First-principles data

When a sheet of PbAt2 (two layers, turned 180°, At over a deeper At) is calculated with r2SCAN+rVV10, the lattice constant a is 4.612 Å, the mean distance to the nearest neighbour is 3.317 Å, the height between the outermost atoms is 11.27 Å and the spacing of the two layers' centres is 7.314 Å.
When Co4MoPt (space group F-43m, No. 216) is calculated with DFT-r2SCAN (remark: doubtful), the lattice constant a is 6.652 Å, the density is 11.89 g/cm³, the mean distance to the nearest neighbour is 2.482 Å and the mean distance from Mo to its 16 nearest neighbours is 2.788 Å.
We ran DFT-r2SCAN on WCrNi (space group Imma) and found that its lattice constant a is 4.567 Å, its lattice constant b is 4.764 Å, its lattice constant c is 6.827 Å, its density is 13.17 g/cm³, its mean distance to the nearest neighbour is 2.460 Å and its mean distance from W to its 16 nearest neighbours is 2.798 Å.
We ran DFT-HSE06 on BaLaCuS3 (space group P21/m) and found that its lattice constant a is 8.800 Å, its lattice constant b is 4.122 Å, its lattice constant c is 8.900 Å, its density is 4.591 g/cm³, its mean distance to the nearest neighbour is 2.666 Å and its β of the conventional cell is 102.3 °.
We ran DFT-r2SCAN on Ag3Cu2Sc (space group Imm2, No. 44) and found that its lattice constant a is 4.998 Å, its lattice constant b is 5.402 Å, its lattice constant c is 7.215 Å, its density is 8.450 g/cm³, its mean distance to the nearest neighbour is 2.673 Å and its mean distance from Sc to its 16 nearest neighbours is 3.065 Å.
We ran r2SCAN+rVV10 on a 2D sheet of GeSnTe2 (parallel bilayer, Sn-on-Te stacking) and found that its lattice constant a is 4.121 Å, its mean distance to the nearest neighbour is 2.850 Å, its height between the outermost atoms is 15.00 Å and its spacing of the two layers' centres is 9.539 Å.
When a sheet of Mg2Ga2S5 (two layers, parallel, S over a deeper S) is calculated with HSE06+D3, the lattice constant a is 3.686 Å, the mean distance to the nearest neighbour is 2.336 Å, the height between the outermost atoms is 27.29 Å and the spacing of the two layers' centres is 15.28 Å.
We ran DFT-r2SCAN on In3Ni2 (space group P-3m1, No. 164) and found that its lattice constant a is 4.375 Å, its lattice constant c is 5.306 Å, its density is 8.718 g/cm³, its mean distance to the nearest neighbour is 2.627 Å and its mean distance from In to its 6 nearest neighbours is 2.719 Å. When it is measured, a = 4.39 Å (experimental value quoted from a crystallographic compilation).